Calculated properties

Calculations on monoclinic C₇H₉N [C2/c, No. 15] (at 3 GPa) with HSE06+D3 yield a calculated direct gap E_g,dir of 4.769 eV. Measurements on NaInO2 (R-3m) find an optical gap of 3.85 eV (from a Tauc plot, at an unstated temperature, by diffuse reflectance, on a powder). With r2SCAN0, we obtain for rhombohedral NaInO₂ [R3̄m, No. 166] (-2.4% uniaxial strain along [1-100]) a calculated direct gap E_g,dir of 4.808 eV. With r2SCAN+D3(BJ), we obtain for monoclinic C₂H₃N [P2₁/c, No. 14] (at 1.5 GPa) a calculated direct gap E_g,dir of 6.929 eV. Calculations on NaCu2VS4 [P-42m] (on the lattice of NaCu2VSe4) with vdW-DF3-opt1 yield a calculated direct gap E_g,dir of 1.062 eV. Calculations on cubic KSbF₆ [Fm3̄m, No. 225] (+1% uniaxial strain along [001]) with HSE06@PBE yield a calculated direct gap E_g,dir of 7.821 eV. Calculations on orthorhombic BPH₅Br [Cmc2₁, No. 36] with r2SCAN+rVV10 yield a calculated direct gap E_g,dir of 5.282 eV. Calculations on trigonal W₂CrSe₄Te₂ [P3m1, No. 156] (at 8 GPa) with HSE03 yield a calculated direct gap E_g,dir of 1.192 eV. With r2SCANh, we obtain for triclinic BeAg₂SiTe₃S [P1, No. 1] a calculated direct gap E_g,dir of 2.132 eV and an optical transition energy (median) of 5.242 eV. Calculations on orthorhombic C₂H₆Cl₅SeTa [Cmc2₁, No. 36] (-1% biaxial strain in the (001) plane) with HSE06+D3 yield a calculated direct gap E_g,dir of 3.295 eV and an orientationally averaged effective hole mass (harmonic average) of 4.888 mₑ. Calculations on monoclinic Hg₅S₃Se₂ [Cm, No. 8] (+0.8% uniaxial strain along [010]) with PBE0 yield a calculated direct gap E_g,dir of 0.640 eV. Calculations on triclinic C₁₄H₄S₁₂ [P1̄, No. 2] with HSE06+D3(BJ) yield a calculated direct gap E_g,dir of 2.028 eV. Calculations on tetragonal Tl₂Li₂SeTe [P4mm, No. 99] (on the lattice of K2Li2SeTe) with MN12-SX yield a calculated direct gap E_g,dir of 1.591 eV. Calculations on NaLi2Rh3O6 [R-3] with DFT (PBEsol) yield a calculated direct gap E_g,dir of 1.333 eV. With HSE06+D3, we obtain for orthorhombic PF₃ [Ama2, No. 40] (at 8 GPa) a calculated direct gap E_g,dir of 7.412 eV and an orientationally averaged effective hole mass (harmonic average) of 5.093 mₑ. With DFT (PBEsol), we obtain for cubic Sr₄Te₃S [Pm3̄m, No. 221] (+1% uniaxial strain along [001]) a calculated direct gap E_g,dir of 1.685 eV. When SiO2 (P42/mnm) is measured, the optical gap is 8.75 eV (single crystal, 290 K, optical absorption threshold). Calculations on α-cristobalite SiO₂ with DFT (r2SCAN) yield a calculated direct gap E_g,dir of 6.330 eV.